Simulation summary

At the GGA-PBEsol level, the (11$\bar{2}$0) surface of In$_{4}$GaAs$_{4}$Sb [R3m] (4.3 Å film) shows a surface energy σ of 0.45 J m⁻². At the GGA-PBEsol level, O$_{P}$ in rock-salt InP [Fm$\bar{3}$m] (1 in 16) (remark: doubtful) shows an electronic density of states near the Fermi level (within about 0.4 eV) of 0.411 states/eV per atom. According to HSEsol, BN [P-6m2] has a theoretical maximum bandgap in the neighbourhood of the Fermi energy of 5.564 eV and a theoretical gap between the highest occupied and lowest unoccupied levels of 5.564 eV. As measured, it has an optical gap of 6.04 eV (deep-UV cryogenic micro-photoluminescence of the exciton). According to GGA-PBE, Na$_{K}$ in KAu$_{4}$Sn$_{2}$ [I4/mcm] (1 in 4) has an electronic density of states near the Fermi level (within about 0.4 eV) of 0.345 states/eV per atom. According to PET-OMat-S+D3(BJ) (machine-learned potential), HfSnS$_{4}$ [P2/m] has a mean atomic volume of 22.2 Å3/atom. According to PBEsol+D3(BJ), TeSe [C2] has a theoretical maximum bandgap in the neighbourhood of the Fermi energy of 0.426 eV and a theoretical gap between the highest occupied and lowest unoccupied levels of 0.426 eV. When Se0.5Te0.5 (alloy, P3121) is measured, the optical gap is 0.75 eV (approximate, nominal composition, optical absorption). According to GGA-PBEsol, AlInGa₂SbAs₃ [Pm] (remark: doubtful: the gap is so narrow that the bands may be inverted) has a hole effective mass (harmonic mean over directions) of 0.056 mₑ. According to PET-OMAD-S (machine-learned potential), the (110) surface of zinc-blende InN (10.6 Å film) has a surface energy σ of 1.45 J m⁻². At the B3LYP level, the (100) surface of orthorhombic LaScO$_{3}$ (11.5 Å film) shows a valence band maximum below the vacuum level of 6.66 eV. At the GGA-PBEsol level, Hf$_{2}$SnSiO$_{8}$ [I$\bar{4}$m2] shows an a-axis lattice constant of 6.681 Å and a cell parameter along the c axis of 6.361 Å. At the GGA-PBEsol level, the (11$\bar{2}$0) surface of delta-WN [P$\bar{6}$m2] (10.0 Å film) (remark: doubtful: it includes the strain energy of another functional's geometry) shows a surface energy σ of 2.06 J m⁻². According to GGA-PBE, HfTiSiGeO$_{8}$ [I$\bar{4}$m2] has a hole effective mass (harmonic mean over directions) of 2.280 mₑ, a G$_{H}$ of 92.17 GPa, a VRH-averaged elastic modulus E of 241.1 GPa, a C11 of 358.8 GPa, a C12 of 93.91 GPa and a C13 of 149.8 GPa. According to r²SCAN, a 2D form of H$_{2}$MgO$_{2}$ has an E$_{vac}$ − E$_{CBM}$ of 0.69 eV. At the HSE06@PBE level, the (11$\bar{2}$0) surface of Zn$_{2}$SeTe [P3m1] (6.3 Å film) shows an E$_{vac}$ − E$_{CBM}$ of 3.35 eV. At the r²SCAN+rVV10 level, the (010) surface of WMoGeSi$_{3}$ [Amm2] (4.6 Å film) shows an electronic density of states near the Fermi level (within about 0.2 eV) of 0.547 states/eV per atom. According to GGA-PBE, CdZnO2 [R3m] has an a-axis lattice constant of 3.421 Å, a cell parameter along the c axis of 17.21 Å, a theoretical density of 5.992 g/cc, an average distance from each atom to its closest neighbor of 2.046 Å and a minimum interatomic distance of 1.964 Å. At the MACE-MPA-0 (machine-learned potential) level, the (010) surface of In2AlAs3 [Cc] (19.2 Å film) shows a surface energy σ of 0.53 J m⁻². According to GGA-PBEsol, a 2D form of In$_{5}$GaTe$_{2}$Se$_{4}$ has a formation energy from the elements of -0.39 eV per atom. At the PBE+D3 level, V$_{Sn}^{×}$ (next to 3 S and 3 Te) in Sn$_{2}$S$_{3}$Te [P3m1] (24-atom cell) shows an electronic density of states near the Fermi level (within about 0.4 eV) of 0.170 states/eV per atom. At the RPBE+D3 level, the (11$\bar{2}$0) surface of wurtzite CdTe [P6$_{3}$mc] (9.3 Å film) (remark: doubtful: it includes the strain energy of another functional's geometry) shows a surface energy σ of 0.24 J m⁻². At the GGA-PBE level, WMo$_{2}$Ni$_{2}$ [C2/m] shows a formation energy from the elements of 0.08 eV per atom. At the PW91 level, In$_{i}^{×}$ in InGa$_{3}$O$_{6}$ [R3] (40-atom cell, from the pure elements) (remark: doubtful: it includes the strain energy of another functional's geometry) shows an E$_{form}$ of 7.66 eV. At the GGA-PBEsol level, a neutral Li interstitial in LaYO3 [P3m1] (30-atom cell, from the pure elements) shows an E$_{form}$ of 1.57 eV. At the GGA-PBE level, O$_{i}^{×}$ in hexagonal Na$_{3}$Sb (24-atom cell, Na-rich) shows an E$_{form}$ of -2.07 eV.